2H-TaSe2 (P63/mmc): calculated and measured properties

Density. Calculations give 8.428 g/cm³ with r2SCAN+D3(BJ), 8.29 g/cm³ with r2SCAN+D4, 8.43 g/cm³ with optB86b-vdW, 8.22 g/cm³ with optB88-vdW, 8.01 g/cm³ with r2SCAN, 8.51 g/cm³ with vdW-DF3-opt2, 8.43 g/cm³ with r2SCAN+rVV10, 8.44 g/cm³ with rev-vdW-DF2 and 8.62 g/cm³ with vdW-DF-cx. Experiment gives 8.66 g/cm³ (2H).

Volume. Calculations give 23.06 Å³/atom with rVV10, 22.81 Å³/atom with optB88-vdW, 22.24 Å³/atom with optB86b-vdW, 22.26 Å³/atom with r2SCAN+D3(BJ), 20.83 Å³/atom with LDA, 22.61 Å³/atom with r2SCAN+D4, 22.05 Å³/atom with vdW-DF3-opt2, 22.26 Å³/atom with r2SCAN+rVV10, 23.42 Å³/atom with r2SCAN, 22.24 Å³/atom with rev-vdW-DF2, 22.5 Å³/atom with r2SCAN+D3(BJ)-ATM, 20.69 Å³/atom with HSE06+D3(BJ), 21.77 Å³/atom with vdW-DF-cx and 21.5 Å³/atom with PBE+D3(BJ). In the lab it is 21.58 Å³/atom (diffraction).

Plasma energy. Calculations give 2.8 eV with r2SCAN, from the optical spectrum. Measurements give 0.746 eV (along c, from the spectral weight below 2,000 cm⁻¹, by infrared reflectivity, on a single crystal).

Lattice constant a. Calculations give 3.447 Å with r2SCAN+D3(BJ) and 3.496 Å with rVV10. Measurements give 3.437 Å (2H), 3.436 Å (2H (C27)), 3.42 Å (2H) and 3.434 Å (2H).

Lattice constant c. Calculations give 13.07 Å with rVV10 and 12.97 Å with r2SCAN+D3(BJ). In the lab it is 12.8 Å (powder XRD), 12.74 Å (powder XRD) and 12.71 Å (2H).

Debye temperature. Calculations give 214 K with r2SCAN+rVV10. Measurements give 202 K (2H, calorimetric, specific heat).